Computed values

Compound & Symmetry & Functional & Result & experiment \\
\hline
Cu2Zn3(AsO4)3 & C2/c & r²SCAN+U & volume 12 Å³/atom & - \\
Cs2AgNbTe4 & Fddd & HSE06 hybrid DFT & computed VBM–CBM gap 1.9 eV & - \\
Ti3Ag7C2 & P-3m1 & r2SCAN meta-GGA & ΔH_f -0.4 eV/atom & - \\
(10-11) Re2Os surface & P63/mmc & r²SCAN+rVV10 & specific surface energy 3.8 J/m² & - \\
SF4 & Fdd2 & rev-vdW-DF2 & magnetization M 0.0 μB per atom & - \\
RaSnS3 & Pnma & HSE06+D3 & computed minimum direct band gap 2.01 eV; computed electronic band gap E_g with SOC included 1.79 eV; density ρ 5.97 g/cm^3; energy relative to the most stable decomposition products -8 meV atom⁻¹ & - \\
Tl2AgBrCl2 & P1 & r2SCAN meta-GGA & density ρ 6.60 g/cm^3; energy relative to the most stable decomposition products 0 meV atom⁻¹ & - \\
MnSiO3 & P21/c & r²SCAN+U & volume 12 Å³/atom & volume 11.39 Å³/atom (diffraction) \\
(131) Y2HfN3 surface & C2/m & r2SCAN meta-GGA & specific surface energy 1.3 J/m² & - \\
PbIn4Te3 & I4/mcm & r²SCAN+rVV10 & magnetization M 0.0 μB per atom & - \\
YMgAu4 & F-43m & r2SCAN meta-GGA & ΔH_f -0.5 eV/atom & - \\
antiperovskite Ni3ZnN & - & r2SCAN meta-GGA & avg. imaginary dielectric constant from band-to-band transitions (800–2500 nm) 17.5; mean absorption cross section per unit volume of a small sphere in water at wavelengths from 700 to 1350 nm 9.5 μm² per μm³; mean absorption cross section per unit volume of a small sphere in water at wavelengths from 400 to 700 nm 16.4 μm² per μm³ & - \\